Computed values

Q: What does PBE give for Ti3VSi2Ge2 [Pmmm] (at 8 GPa)?
A: The lattice constant a is 3.531 Å, the lattice constant b is 4.314 Å, the lattice constant c is 7.456 Å, the density is 5.790 g/cm³, the mean distance to the nearest neighbour is 2.556 Å and the shortest distance from Ti to its first shell of neighbours is 2.552 Å.

Task: estimate the PBE result for Ba2Al4AsP3 [P21] ([100] axis strained uniaxially by -0.5%).
Answer: lattice constant a 7.386 Å, lattice constant b 9.876 Å, lattice constant c 7.606 Å, density 3.643 g/cm³, mean distance to the nearest neighbour 2.593 Å and shortest distance from As to its first shell of neighbours 2.520 Å

Task: estimate the PBE result for Pb [Fm-3m].
Answer: lattice constant a 5.028 Å, density 10.83 g/cm³ and mean distance to the nearest neighbour 3.555 Å
When it is measured, a = 4.95 Å (fcc (A1), 293 K, 99.99% purity, X-ray diffraction) and the density is 11.34 g/cm³ (cast).

Q: What does PBE+U give for CuFeV4O12 [C2]?
A: The lattice constant a is 10.09 Å, the lattice constant b is 9.041 Å, the lattice constant c is 5.920 Å and the β of the conventional cell is 110.2 °.

Task: estimate the PBE+U result for AgCr5O8 [Pmna].
Answer: lattice constant a 6.108 Å, lattice constant b 6.449 Å and lattice constant c 8.079 Å

Q: What does PBEsol give for ZrTi3O8 [P-4m2] ([110] axis strained uniaxially by -0.75%)?
A: The lattice constant a is 3.821 Å, the lattice constant c is 9.891 Å, the density is 4.171 g/cm³, the mean distance to the nearest neighbour is 1.961 Å, the shortest distance from Zr to its first shell of neighbours is 2.008 Å and the longest distance from Zr to its first shell of neighbours is 2.196 Å.

Q: What does PBEsol give for Y2ReO5 [P4/n]?
A: The lattice constant a is 8.435 Å, the lattice constant c is 5.593 Å, the density is 7.412 g/cm³ and the mean distance to the nearest neighbour is 2.031 Å.

Q: What does r²SCAN give for TlSe-type InGaSe2 (biaxial ε_∥ = +1.5%, (110) plane)?
A: The lattice constant a is 8.131 Å, the lattice constant c is 6.426 Å, the density is 5.356 g/cm³, the mean distance to the nearest neighbour is 2.633 Å, the shortest distance from Ga to its first shell of neighbours is 2.439 Å and the longest distance from Ga to its first shell of neighbours is 2.443 Å.
Experimentally, unstrained InGaSe2 (I4/mcm) has a = 8.051, c = 6.317 Å (X-ray diffraction).

Task: estimate the PBE result for NbMoCN [P3m1] (biaxial ε_∥ = +1.2%, (0001) plane).
Answer: lattice constant a 2.969 Å, lattice constant c 5.753 Å, density 8.126 g/cm³, mean distance to the nearest neighbour 2.216 Å, shortest distance from Mo to its first shell of neighbours 2.193 Å and longest distance from Mo to its first shell of neighbours 2.248 Å

Task: estimate the r²SCAN result for Ba4InNbO8 [C2/m] (+2% biaxial strain in the (100) plane).
Answer: lattice constant a 13.90 Å, lattice constant b 4.226 Å, lattice constant c 8.528 Å, density 6.170 g/cm³, mean distance to the nearest neighbour 2.219 Å and shortest distance from In to its first shell of neighbours 2.113 Å

Task: estimate the PBE result for Sn2GeTe3 [P-3m1].
Answer: lattice constant a 4.433 Å, lattice constant c 10.94 Å, density 6.181 g/cm³ and mean distance to the nearest neighbour 3.118 Å

Task: estimate the PBE result for TiMoN2 [P-6m2].
Answer: lattice constant a 2.866 Å, lattice constant c 5.578 Å, density 7.190 g/cm³, mean distance to the nearest neighbour 2.154 Å, shortest distance from Mo to its first shell of neighbours 2.144 Å and longest distance from Mo to its first shell of neighbours 2.144 Å